## LaAuSi in P63mc, no. 186
HISS+SOC results
remark: doubtful
N(E) within ~0.2 eV of EF: 0.333 states/eV per atom

## c-BP
DFT (PBEsol) results
remark: without LO-TO splitting
maximum zone-center phonon frequency (no LO-TO splitting): 810 cm^-1
measured: highest zone-centre phonon = 794 cm⁻¹ (zinc blende, 300 K, Raman scattering)

## Pb5C2Ge3 in R3m, at 4 GPa
r2SCAN+SOC results
volume: 24.7 Å^3/atom

## PtAu2 in Cmcm, no. 63
rSCAN results
N(E) within ~0.2 eV of EF: 0.335 states/eV per atom

## MoV in Pm-3m
vdW-DF2 results
volume: 15.3 Å^3/atom

## LiAgAl2Se3Te in P1, no. 1
r2SCAN+SOC results
theoretical Eg^dir: 2.401 eV

## Fr2CaH4 in I4/mmm
SOGGA results
remark: without LO-TO splitting
maximum zone-center phonon frequency (no LO-TO splitting): 1053 cm^-1

## Cs2RbScF6 in Fm-3m, no. 225
evGW0@r2SCAN results
theoretical electronic band gap: 10.61 eV